Simulation summary

Formula & Space group & Case & Functional & Remark & Result & expt. \\
\hline
SnPb3 & P63/mmc & (0001) surface plane, 5.6 Å film & DFT (PBEsol) & - & work function 4.01 eV & - \\
δ-PbCsI3 & - & - & HSE06@PBE & - & theoretical minimum direct band gap 3.155 eV & - \\
Ag2NiSn & Pmn21 & (100) surface, 9.1 Å film & r2SCAN meta-GGA & doubtful & density of states within about 0.2 eV of the Fermi energy 0.543 states/eV per atom & - \\
SnCdS2 & R3m & two-dimensional (2D) nanosheet, 2 layers & HSE06@PBE & - & theoretical band-gap energy 1.17 eV & - \\
rock-salt MnO & Fm-3m & (001) surface, 17.4 Å film & vdW-DF-C09 & not the ground state & work function 2.96 eV & - \\
TaN & I41md & - & PET-OMAD-S (machine-learned potential) & - & cell volume per atom 10.7 Å³/atom & TaN (P6/mmm): volume = 11.31 Å³/atom (diffraction) \\
HfBaO2S & P4mm & neutral Hf_i defect, 30-atom cell, from the pure elements & r2SCAN meta-GGA & doubtful: it includes the strain energy of another functional's geometry & energy of formation 3.48 eV & - \\
AlAuO2 & R-3m & (11-20) surface plane, 5.8 Å film & DFT (PBEsol) & - & theoretical minimum direct band gap 0.754 eV & - \\
GeSnPCl & R3m & (11-20) surface, 3.9 Å film & DFT (PBEsol) & - & E_vac − E_CBM 3.88 eV & - \\
ZrNbCN & P4/mmm & (110) surface plane, 9.0 Å film & DFT-LDA & doubtful: it includes the strain energy of another functional's geometry & surface energy σ 1.77 J/m² & - \\
ordered PbS0.5Se0.5 & R-3m & - & DFT (PBE) & - & theoretical widest band gap in the vicinity of the Fermi level 0.462 eV; theoretical energy gap between occupied and unoccupied states 0.462 eV & PbS0.5Se0.5 (alloy, Fm-3m): band gap = 0.33 eV (300 K) \\
BaSrSbVO6 & Pm & - & DFT (PBE) & doubtful: it includes the strain energy of another functional's geometry & enthalpy of mixing ΔH_mix from the Pm end members Ba2SbVO6 and Sr2SbVO6 3.636 meV per atom & - \\
ordered In0.5Ga0.5Se & - & two-dimensional (2D) nanosheet & PBE+D3(BJ) & - & E_vac − E_CBM 3.97 eV & - \\
VCl3 & R-3 & two-dimensional (2D) nanosheet, 1 layer & SevenNet-0 (machine-learned potential) & doubtful: it includes the strain energy of another functional's geometry & formation energy from the elements -1.33 eV atom⁻¹ & - \\
VMo2WS8 & Cm & - & optB88-vdW & - & density of states within about 0.4 eV of the Fermi energy 0.244 states/eV per atom & - \\
ZrTiS4 & P21/m & neutral Zr vacancy, 24-atom cell & HSE06 hybrid DFT & - & theoretical widest band gap in the vicinity of the Fermi level 1.368 eV; theoretical energy gap between occupied and unoccupied states 1.368 eV & - \\
WMo2TaN4 & P-6m2 & Mn substituting for Mo, 1 in 8 & r2SCAN+rVV10 & - & density of states within about 0.4 eV of the Fermi energy 0.295 states/eV per atom; degree of spin polarisation around EF 0.59 %; M_tot per cell 2.589 μ_B; largest atomic spin magnetic moment 3.555 μ_B & - \\
OsIrCu2O6 & R-3 & - & r2SCAN meta-GGA & - & density of states within about 0.4 eV of the Fermi energy 0.666 states/eV per atom & - \\
TiSb2 & I4/mcm & - & r2SCAN+SOC & doubtful & density of states within about 0.2 eV of the Fermi energy 0.245 states/eV per atom & - \\
zinc-blende AlP & F-43m & - & DFT (PBE) & - & theoretical band-gap energy 1.63 eV & band gap = 2.45 eV (300 K) \\
B2 FeCo & - & (110) surface plane, 9.9 Å film & DFT-LDA & doubtful: it includes the strain energy of another functional's geometry & surface energy σ 3.10 J/m² & - \\
AgBiS2 & R-3m & (11-20) surface, 4.0 Å film & DFT (PBE) & - & E_vac − E_CBM 3.40 eV & - \\
LaGe2TaO8 & I-4m2 & - & DFT (PBEsol) & - & mass density 6.445 g/cm³; average distance from each atom to its closest neighbor 1.855 angstrom; lattice constant a 6.994 angstrom; length of lattice vector c 6.249 angstrom & - \\
TaS2 & R-3m & two-dimensional (2D) nanosheet, 2 layers & LDA+SOC & - & density of states within about 0.2 eV of the Fermi energy 0.515 states/eV per atom & - \\